Simulation summary

With DFT-PBEsol, we obtain for an atomically thin sheet of BiSbSe3 a lattice constant a of 4.053 Å, a mean distance to the nearest neighbour of 2.846 Å, a height between the outermost atoms of 6.918 Å, a shortest distance from Bi to its first shell of neighbours of 2.836 Å and a longest distance from Bi to its first shell of neighbours of 3.049 Å.
Calculations on Ti4FeIr2Co (R-3m) with DFT-PBEsol yield a lattice constant a of 4.269 Å, a lattice constant c of 20.92 Å, a density of 10.42 g/cm³ and a mean distance to the nearest neighbour of 2.607 Å.
Calculations on sinoite (Si2N2O) with DFT-PBE yield a lattice constant a of 8.966 Å, a lattice constant b of 5.549 Å, a lattice constant c of 4.898 Å, a density of 2.731 g/cm³, a mean distance to the nearest neighbour of 1.677 Å and a shortest distance from O to its first shell of neighbours of 1.639 Å. Measurements on Si2N2O (Cmc21) find a = 8.872, b = 5.492, c = 4.849 Å (diffraction, on the paper's own axes) and a density of 2.8 g/cm³ (theoretical (fully dense) density).
With PBE+D3(BJ), we obtain for cinnabar-type HgSe a lattice constant a of 4.280 Å, a lattice constant c of 9.769 Å, a density of 8.985 g/cm³, a mean distance to the nearest neighbour of 2.554 Å, a shortest distance from Hg to its first shell of neighbours of 2.554 Å and a longest distance from Hg to its first shell of neighbours of 2.554 Å. When HgSe (zincblende, F-43m) is measured, the density is 8.24 g/cm³.
Calculations on AgAs2 (Pnnm) with DFT-PBE yield a lattice constant a of 3.849 Å, a lattice constant b of 7.949 Å, a lattice constant c of 4.526 Å, a density of 6.181 g/cm³, a mean distance to the nearest neighbour of 2.546 Å and a shortest distance from Ag to another atom of 2.625 Å.
Calculations on WMoCSi (P3m1) with DFT-PBEsol yield a lattice constant a of 2.963 Å, a lattice constant c of 6.508 Å, a density of 10.73 g/cm³ and a mean distance to the nearest neighbour of 2.279 Å.
With rVV10, we obtain for ordered W0.5Mo0.5Te2 (Pm) a lattice constant a of 6.402 Å, a lattice constant b of 3.565 Å, a lattice constant c of 14.24 Å, a density of 8.074 g/cm³, a mean distance to the nearest neighbour of 2.791 Å and a β of the conventional cell of 90.06 °.
Calculations on In6WO12 (R-3) with DFT-PBEsol yield a lattice constant a of 9.512 Å, a lattice constant c of 8.940 Å, a density of 7.572 g/cm³, a mean distance to the nearest neighbour of 2.021 Å, a shortest distance from W to its first shell of neighbours of 1.929 Å and a longest distance from W to its first shell of neighbours of 1.929 Å. In the lab, it shows a = 9.494, c = 8.952 Å.
With DFT-PBE, we obtain for NiGa2O4 (R3m) (under uniaxial strain of +2.25% in the [0001] direction) a lattice constant a of 5.908 Å, a lattice constant c of 14.90 Å, a density of 5.799 g/cm³, a mean distance to the nearest neighbour of 1.964 Å, a shortest distance from Ni to its first shell of neighbours of 1.954 Å and a longest distance from Ni to its first shell of neighbours of 2.113 Å.
With DFT-PBEsol, we obtain for FeNi2Ge (P4/mmm) (biaxially strained by +2% in the (001) plane) (remark: not the ground state) a lattice constant a of 3.601 Å, a lattice constant c of 3.517 Å, a density of 8.951 g/cm³, a mean distance to the nearest neighbour of 2.517 Å, a shortest distance from Ni to its first shell of neighbours of 2.517 Å and a longest distance from Ni to its first shell of neighbours of 2.546 Å.
Calculations on HoV4Si8 (I4/mmm) with DFT-PBE yield a lattice constant a of 8.557 Å and a lattice constant c of 5.068 Å.
With DFT-PBEsol, we obtain for Si8C3Ge5 (Cm) (biaxially strained by -1.2% in the (001) plane) a lattice constant a of 23.57 Å, a lattice constant b of 3.473 Å, a lattice constant c of 6.540 Å, a density of 3.890 g/cm³, a mean distance to the nearest neighbour of 2.106 Å and a shortest distance from C to its first shell of neighbours of 1.857 Å.
With DFT-PBEsol, we obtain for ordered InP0.5Sb0.5 (R3m) (pressurized to 2 GPa) a lattice constant a of 4.324 Å, a lattice constant c of 21.34 Å, a density of 5.512 g/cm³ and a mean distance to the nearest neighbour of 2.590 Å.
With DFT-PBE, we obtain for SnBi2Se2S (Imm2) (+0.5% uniaxial strain along [010]) a lattice constant a of 4.604 Å, a lattice constant b of 6.105 Å, a lattice constant c of 11.76 Å, a density of 7.303 g/cm³, a mean distance to the nearest neighbour of 2.982 Å and a shortest distance from Sn to its first shell of neighbours of 2.968 Å.
With DFT-PBE, we obtain for ordered Hf0.5Ti0.5N (Pmmn) a lattice constant a of 3.125 Å, a lattice constant b of 4.414 Å, a lattice constant c of 6.227 Å, a density of 9.834 g/cm³, a mean distance to the nearest neighbour of 2.170 Å and a shortest distance from Hf to its first shell of neighbours of 2.190 Å.
With DFT-PBEsol, we obtain for SnGe7 (P3m1) (+1.5% biaxial strain in the (0001) plane) a lattice constant a of 4.148 Å, a lattice constant c of 13.31 Å, a density of 5.248 g/cm³, a mean distance to the nearest neighbour of 2.486 Å, a shortest distance from Ge to its first shell of neighbours of 2.446 Å and a longest distance from Ge to its first shell of neighbours of 2.658 Å.